| crystal | symmetry | case | theory | remark | net magnetization [μB per atom] | lab value |
|---|---|---|---|---|---|---|
| K$_2$FeO$_3$ | No. 63 | - | vdW-DF2 | - | 0.00 | - |
| Eu$_3$Y$_2$Bi$_3$ | No. 193 | - | PBE+U | - | 2.92 | - |
| TiPtSe2Te2 | P-3m1 | at 1 GPa | WC | - | 0.05 | - |
| Fe$_2$Co$_3$Pt$_3$ | No. 99 | ε_[100] = -0.5%, uniaxial | LDA | - | 1.41 | - |
| MnNiAl$_2$ | No. 123 | - | GGA-PBEsol | - | 0.50 | Ni0.5Mn0.5Al (alloy, Pm-3m): saturation moment per atom = 0.385 μB (4 K, vibrating sample magnetometry) |
| Fe$_5$CoB$_6$ | No. 38 | - | WC | - | 0.55 | - |
| IrRhCo$_2$ | No. 8 | under uniaxial strain of +2% in the [010] direction, other dimensions fixed | optB88-vdW | - | 0.63 | - |
| Fe$_3$Co$_2$Ni$_7$ | No. 25 | (001) biaxial strain, ε$_∥$ = +3.6%, ε$_⊥$ = 0 | GGA-PBEsol | - | 1.35 | - |
| MnPS$_3$ | No. 12 | (001) biaxial strain, ε$_∥$ = +1%, ε$_⊥$ = 0 | vdW-DF | - | 0.00 | - |
| Sr$_2$PbRuO$_6$ | No. 87 | - | GGA-PBE | - | 0.25 | - |
| PdCoNi2 | F-43m | - | GGA-PBE | - | 0.88 | - |
| KCoO2 | I-4 | -0.75% biaxial strain in the (001) plane | PBEsol+U | - | 0.00 | - |
| FeI$_2$ | - | sheet | GGA-PBE | - | 1.33 | - |
| KSi3VO9 | P-6c2 | - | r²SCAN | - | 0.00 | - |
| LaCo2In7 | I4/mmm | - | GGA-PBE | - | 0.10 | - |
| Li6CoO4 | P42/nmc | - | PBEsol+U | - | 0.27 | - |
| 1T-CrS$_2$ | - | under uniaxial strain of +2.4% in the [1$\bar{1}$00] direction, other dimensions fixed | LDA | - | 0.69 | - |
| CrZrCN | No. 160 | biaxial ε$_∥$ = -1%, (0001) plane | GGA-PBE | not the ground state | 0.54 | - |
| InCuNiSn | No. 216 | in the AuCuNiSn lattice | r2SCAN+rVV10 | - | 0.00 | - |
| MnMoO4 | Cmmm | -0.5% biaxial strain in the (010) plane | LDA | - | 0.37 | - |
| Fe2SSe | P21/m | - | GGA-PBEsol | - | 0.00 | - |
| NiHfO$_3$ | No. 161 | in the NiTiO$_3$ lattice | mBJ | - | 0.00 | - |
| SrMnBi$_2$ | No. 119 | ε_[110] = +2.25%, uniaxial | GGA-PBEsol | - | 0.00 | - |
| Fe$_2$CoPdNi$_4$ | No. 12 | - | LAK | - | 1.43 | - |
| fluorite TbO2 | Fm-3m | - | GGA-PBE | - | 2.33 | - |
| Ni3Cu4 | C2/m | +0.5% uniaxial strain along [010] | GGA-PBEsol | - | 0.03 | - |
| NaLi$_3$V$_4$O$_{12}$ | No. 5 | - | r²SCAN | - | 0.00 | - |
| La$_2$Co$_{12}$As$_7$ | No. 174 | - | GGA-PBE | - | 0.32 | - |
| Mn$_3$NiN | No. 123 | ε_[110] = +1%, uniaxial | GGA-PBE | - | 0.94 | - |
| monoclinic NaCo3F7 | C2/c, no. 15 | - | r²SCAN | - | 0.82 | - |
| Co$_2$FeAl | No. 123 | - | GGA-PBEsol | - | 1.26 | Co2FeAl (Heusler, Fm-3m): saturation moment per atom = 1.3 μB (polycrystal, 4.2 K, SQUID magnetometry) |
| Ba$_2$NaRuO$_6$ | No. 225 | - | GGA-PBE | - | 0.07 | - |